First-principles data

According to WC, the (110) surface plane of tetragonal Cr1 Mo2 in I4/mmm, #139 (4.3 Å film) (remark: doubtful) has a near-Fermi-level density of states (DOS, window half-width ≈ 0.2 eV) of 1.126 states/eV per atom. According to r2SCAN, orthorhombic Cu2 La1 Pt3 in Cmmm, #65 has a cell volume per atom of 17.4 Å³/atom. At the PBE level, the (100) surface plane of tetragonal Bi1 Cu1 O1 Te1 in P4/nmm, #129 (6.1 Å film) shows a mean nearest-neighbour (NN) spacing of 2.389 Å, a height difference between the highest and lowest nuclei in the film of 4.536 Å and a shortest interatomic distance d_min of 2.177 Å. At the PBE level, the (112̄0) surface plane of trigonal Cd1 Mn1 Te2 in P3̄m1, #164 (4.2 Å film) shows a maximum spin magnetic moment on a single atom of 4.283 μ_B. According to rVV10, Sb substituting for S (site 2 of 4) in W3MoS8 in P-6m2 (1 in 24) (remark: doubtful) has an energy of substitution of 2.85 eV. According to HSEsol, rhombohedral Cu1 Fe1 O6 Ti2 in R3, #146 has a theoretical width of the largest electronic gap close to EF of 1.357 eV, a theoretical energy gap between occupied and unoccupied states of 1.357 eV and a maximum spin magnetic moment on a single atom of 4.002 μ_B. At the PBEsol level, an Au_Cu center in fcc Cu (1 in 27) shows a near-Fermi-level density of states (DOS, window half-width ≈ 0.4 eV) of 0.282 states/eV per atom. According to r2SCAN, a Vac_Cd⁰ center (site 4 of 6) in monoclinic Cd3 S1 Se2 in Cm, #8 (36-atom cell) (remark: doubtful: the moment doesn't fit the electron count, so bands are partly filled on this k-mesh) has a total spin magnetic moment of the cell of 1.24 μ_B and a maximum spin magnetic moment on a single atom of 0.200 μ_B. At the LDA level, an atomically thin sheet of monoclinic S4 Sn1 Zr1 in P2/m, #10 (1 layer) shows an electron affinity of 6.52 eV. At the MS2 level, an atomically thin sheet of Ga1 In5 Se6 (remark: doubtful) shows an ionisation energy of 6.10 eV. According to SevenNet-0+D3(BJ) (machine-learned potential), La₂Zr₂O₇ pyrochlore has a cell volume per atom of 14.4 Å³/atom. As measured, it has a volume of 14.26 Å³/atom (diffraction). At the PBE+D3(BJ) level, a Ge_Ga center (site 1 of 2) in trigonal Ga2 In2 Se3 Te1 in P3m1, #156 (12.5% Ge) (remark: doubtful: the moment doesn't fit the electron count, so bands are partly filled on this k-mesh) shows a total spin magnetic moment of the cell of 0.667 μ_B and a maximum spin magnetic moment on a single atom of 0.107 μ_B. According to PBEsol+D3, a sheet of rhombohedral Bi2Se3 in R-3m (3 layers) has an electron affinity of 4.98 eV. At the PBEsol level, a Vac_C⁰ center in orthorhombic C1 Si7 in Amm2, #38 (32-atom cell) shows a near-Fermi-level density of states (DOS, window half-width ≈ 0.4 eV) of 0.223 states/eV per atom. At the PBE level, rhombohedral Ga1 In1 O3 in R3m, #160 shows a C44 of 79.28 GPa, an isotropic Poisson ratio (VRH) of 0.315, a polycrystalline longitudinal elastic wave velocity vl of 6.381 km s⁻¹, a transverse sound velocity vt of the polycrystalline aggregate of 3.316 km s⁻¹ and a Debye temperature (elastic) of 482.8 K. According to PBE, a P_Al⁰ center (3-fold site) in trigonal Al2 N1 P1 in P3m1, #156 (36-atom cell, from the pure elements) has a ΔEf of 3.13 eV.